Task: estimate the PET-OMat-S (machine-learned potential) result for Nb3Co3Ge2Si (P-62m) ((10-10) biaxial strain, ε = -3%).
Answer: atomic volume 14 Å^3/atom

Task: estimate the SevenNet-l3i5 (machine-learned potential) result for Fe2RuNi (P2/m).
Answer: ΔH_f 0.1 eV/atom

Task: estimate the EAM (force field) result for TiMo2AlCo8 (P3m1).
Answer: atomic volume 13 Å^3/atom

Task: estimate the DFT-PBE result for Ag2In2IClBr2 (P4mm).
Answer: ΔH_f -0.5 eV/atom

Q: What does DFT-PBE give for RbH2PO4 (P2_1/m)?
A: The min. NN distance for Rb is 3.019 Å.

Task: estimate the PBE+D3(BJ) result for Ba (Fm-3m).
Answer: atomic volume 61 Å^3/atom
Experimentally, Ba (Im-3m) has a volume of 62.50 Å³/atom (5 K, diffraction).

Task: estimate the DFT-r2SCAN result for AlB3P4 (P-43m).
Answer: CBM effective mass 0.33 m₀

Q: What does DFT (LDA) give for In4TeSeS2 (P3m1)?
A: The polycrystalline shear modulus in the Voigt-Reuss-Hill approximation is 15.91 GPa, the Young's modulus E in the Hill approximation is 40.70 GPa, the elastic tensor component C11 is 69.62 GPa, the elastic tensor component C12 is 25.61 GPa, the elastic tensor component C13 is 16.86 GPa and the elastic tensor component C33 is 36.08 GPa.

Task: estimate the DFT-PBEsol result for CuBiTeSe (Pmc2_1).
Answer: atomic volume 27 Å^3/atom

Q: What does DFT-PBE give for half-Heusler MgNiBi?
A: The D(E) averaged from about 0.2 eV below to about 0.2 eV above E_F is 0.493 states/eV per atom and the ⟨v_F⟩ is 6.527 10⁵ m/s.

Task: estimate the DFT-HSE06 result for CsAgO (I4/mmm) ((001) biaxial strain, ε = -2%).
Answer: calculated smallest direct gap 2.842 eV

Q: What does DFT-PBE give for B20 CoGe?
A: The lowest optical phonon frequency at Γ (imaginary shown as negative) is 134.8 1/cm.